First-principles data

[PET-MAD-S 1.6 (machine-learned potential)] Cs2SnBr3Cl3 in R3m, 1 + 1 superlattice: bulk modulus = 11 GPa
[SevenNet-0 (machine-learned potential)] Pb4C2SnGe in P3m1, 2 + 2 superlattice: formation energy = 0.94 eV/atom
[r2SCAN] In2PAs in P-4m2: hole mass (harmonic mean over directions) = 0.102 m_e, shear modulus (Hill average) = 31.50 GPa, Young's modulus (Hill average) = 80.98 GPa, elastic constant C11 = 112.1 GPa, elastic constant C12 = 27.61 GPa, elastic constant C13 = 49.17 GPa
[LDA] GaBPSb in P3m1: formation energy = -0.02 eV/atom
[PBE] CoPt in P4/nmm, 4 + 4 superlattice: density = 15.71 g/cm³, mean distance to the nearest neighbour = 2.570 Å, lattice constant a = 2.720 Å, lattice constant c = 14.52 Å, mean distance from Co to its 12 nearest neighbours = 2.577 Å, mean distance from Pt to its 12 nearest neighbours = 2.771 Å [lab value: CoPt (P4/mmm): density = 15.5 g/cm³ (equiatomic permanent-magnet alloy)]
[SevenNet-0 (machine-learned potential)] ScInGaAlO6 in R3, 1 + 1 superlattice: formation energy = -2.47 eV/atom
[LDA] MgCdZn2O4 in P4/mmm, 1 + 1 superlattice: shear modulus (Hill average) = 71.78 GPa, Young's modulus (Hill average) = 190.3 GPa, elastic constant C11 = 290.3 GPa, elastic constant C12 = 125.5 GPa, elastic constant C13 = 133.8 GPa, elastic constant C33 = 267.4 GPa
[LDA] In2Ga2P2BiSb in P3m1, 2 + 2 superlattice: formation energy = -0.01 eV/atom
[TPSS] FeCoB2 in Pmn2_1: density of states within about 0.4 eV of the Fermi level = 0.624 states/eV per atom, largest spin moment on one atom = 1.325 μB
[PBE+D3(BJ)] InSe, two-dimensional (2D) nanosheet, two layers, turned 180°, Se over a hollow: electron affinity = 4.62 eV
[PBEsol] wurtzite GaN in P63mc: volume = 11.4 Å³/atom [lab value: volume = 11.52 Å³/atom (diffraction)]
[LDA] Cd2PCl, two-dimensional (2D) nanosheet, two layers, turned 180°, Cd over Cl: work function = 4.89 eV
[r2SCAN] MoSe2, two-dimensional (2D) nanosheet, two layers, parallel, Se over Se: theoretical smallest direct gap = 1.643 eV
[PBEsol] MoWGe2Si2 in C2/m, 2 + 2 superlattice: density of states within about 0.4 eV of the Fermi level = 0.176 states/eV per atom
[SevenNet-0 (machine-learned potential)] Be2Fe2CoNiSi2 in P-4m2, 1 + 1 superlattice: formation energy = -0.50 eV/atom
[PW91] ZrCrCN in P3m1 (remark: doubtful: it includes the strain energy of another functional's geometry): formation energy = -0.38 eV/atom